{"compound": "ordered Y3In0.5Ga0.5C", "space_group": "Fm-3m", "method": "HSE06 hybrid DFT", "calculated bandgap energy [eV]": 0.00}
{"compound": "trigonal F6GeRb2", "method": "DFT (PBE)", "V/N [Å3/atom]": 16.9, "experiment": "volume 15.61 Å³/atom (diffraction)"}
{"compound": "CaGa2PbO6", "space_group": "R-3", "system": "at 3 GPa", "method": "DFT (PBEsol)", "calculated bandgap energy [eV]": 2.30}
{"compound": "C2SiZr", "space_group": "P3m1", "system": "(0001) plane strained biaxially by +1%", "method": "HSE06 hybrid DFT", "calculated minimum direct band gap [eV]": 1.438}
{"compound": "BC2Ti3", "space_group": "I4/mmm", "system": "at 16 GPa", "method": "DFT (PBEsol)", "near-Fermi-level density of states (DOS, window half-width ≈ 0.2 eV) [states/eV per atom]": 0.266}
{"compound": "BaSrTi2O6", "space_group": "Pm", "method": "DFT (PBE)", "V/N [Å3/atom]": 13.0}
{"compound": "AlP", "space_group": "P63/mmc", "system": "P = 2 GPa, initial space group P63/mmc", "method": "rev-vdW-DF2", "remark": "doubtful", "near-Fermi-level density of states (DOS, window half-width ≈ 0.2 eV) [states/eV per atom]": 0.071}
{"compound": "GeO", "system": "free-standing 2D crystal", "method": "revPBE", "electron effective mass [m_e]": 0.73}